r2SCAN gives V5Cr in Cmmm a formation energy per atom of 0.02 eV per atom.

HISS predicts that a sheet of GaAlSeS (two layers, parallel, Se over Se) (remark: doubtful) has an ionization potential (IP) of 5.72 eV.

PBEsol predicts that FeCu3Se2S2 in Cmm2, no. 35 (SL with (m, n) = (1, 1)) has a DOS near EF (about ±0.4 eV) of 0.463 states/eV per atom, a degree of spin polarisation around EF of 59.71 %, a highest spin moment of any atom of 2.506 μ_B, a magnetocrystalline anisotropy energy (positive for an easy axis) of 0.102 meV per atom, a MCA energy density (+ easy axis, − easy plane) of 0.855 MJ/m³ and a M_orb for the most magnetic atomic species of 0.063 μ_B.

AM05 predicts that La2PdPtGe4 in Amm2 (1 + 1 superlattice) has a DOS near EF (about ±0.4 eV) of 0.399 states/eV per atom.

Experiment gives Fe3Ge (Fm-3m) a saturation moment per atom of 1.323 μB (saturation magnetisation). r2SCAN predicts that D03 Fe3Ge has a magnetic moment per atom of 1.69 μ_B/atom.

RPA@r2SCAN gives NbSeSH in R3m, no. 160 (SL with (m, n) = (2, 2)) a formation energy per atom of -0.90 eV per atom.

MS2 predicts that CuCo4Ta in F-43m, no. 216 has a reflectance at 589 nm of 63.26 %, a real part of the complex refractive index at 589 nm of 3.578, a k (589 nm) of 4.242, a real part of the complex refractive index at 193 nm of 1.016 and a k (193 nm) of 2.287.

EV93 gives InAl2NAs2 in P3m1 a reflectance at 589 nm of 27.30 %, a real part of the complex refractive index at 589 nm of 3.153, a k (589 nm) of 0.316, a real part of the complex refractive index at 193 nm of 1.902 and a k (193 nm) of 2.425.

When PbS (Fm-3m) is measured, the volume is 25.86 Å³/atom (120 K, diffraction). LDA gives galena (lead sulphide) a cell volume per atom of 24.9 Å^3/atom.

PBEsol predicts that CuLaSi in P63/mmc, no. 194 has a formation energy per atom of -0.62 eV per atom.

r2SCAN gives ordered Ba0.5Ca0.5Au3Ga in P4mm, no. 99 (SL with (m, n) = (1, 1)) a calculated electronic band gap of 0.00 eV.

PET-OMAD-S (machine-learned potential) gives zinc gallium selenide in P-42m, no. 111 a cell volume per atom of 23.4 Å^3/atom.

DD-r2SCANH gives ZnSrPF in P4/nmm, no. 129 a median photon energy of the optical transitions of 5.870 eV.

TM predicts that Pd3Ni3Co2Fe2 in Pm, no. 6 (SL with (m, n) = (1, 1)) has a DOS near EF (about ±0.4 eV) of 0.989 states/eV per atom, a degree of spin polarisation around EF of -66.29 % and a highest spin moment of any atom of 2.781 μ_B.

Experiment gives AgTlS (Pnma) a formation enthalpy of -72.91 kJ/mol (298 K, EMF). PBEsol predicts that AgTlS in P4/nmm, no. 129 has a formation energy per atom of -0.18 eV per atom.

r2SCAN predicts that CuMn in Pmmm, no. 47 (SL with (m, n) = (1, 1)) has a DOS near EF (about ±0.4 eV) of 0.871 states/eV per atom, a degree of spin polarisation around EF of 0.22 % and a highest spin moment of any atom of 3.171 μ_B.